First-principles data

* K2SiP2 (Ibam): MACE-MPA-0 (machine-learned potential) formation energy -0.50 eV per atom
* monoclinic Cl (P2₁/c), P = 4.5 GPa: BEEF-vdW (remark: without LO-TO splitting) highest zone-center phonon 458 cm⁻¹; vs measured: Cl (Cmce) at ambient pressure: highest zone-centre phonon = 540 cm⁻¹ (15 K, Raman spectroscopy)
* rhombohedral MgCd₃S₂Se₂ (R3m): SG4 volume 25.9 Å³ per atom
* tetragonal Pd₅Pt (P4/mmm): EAM (force field) lowest optical phonon at the zone centre (negative if imaginary) 61.38 cm⁻¹
* Na2Be2AsP (Imma): DFT (PBEsol) static dielectric constant 13.3
* rhombohedral ScFeO₃ (R3̄c): HSE06 hybrid DFT theoretical band gap 2.26 eV
* trigonal PtHgS₂ (P3m1): HSE06 hybrid DFT (remark: doubtful: it relaxed to a cell whose proportions differ from the given one's by over 8%) electron effective mass 0.40 electron masses
* trigonal Na₂CdSTe (P3m1), +1.12% shear, axes [11̄00] and [0001]: HSE06 hybrid DFT theoretical band gap 2.18 eV